How well do first-principles methods describe tetragonal TlS (I4/mcm)?

Bulk modulus. Calculations give 37.23 GPa with LDA and 34 GPa with r2SCAN+rVV10. Experiment gives 29 GPa (TlSe type (TlS I), polycrystal, 298 K, high-pressure X-ray diffraction).

Lattice constant a. Calculations give 7.934 Å with PBE0, 7.582 Å with LDA, 7.874 Å with r²SCAN, 7.823 Å with AM05, 7.921 Å with r2SCAN+D4, 8.215 Å with B3LYP, 7.8 Å with rev-vdW-DF2, 7.999 Å with GGA-PBE, 7.815 Å with MS2, 7.751 Å with OFR2, 7.877 Å with r2SCANh, 7.711 Å with GGA-PBEsol, 7.936 Å with HSE and 8.211 Å with revPBE. Measurements give 7.77 Å, 7.79 Å (powder X-ray diffraction at room temperature), 7.81 Å (B37) and 7.787 Å (synthetic).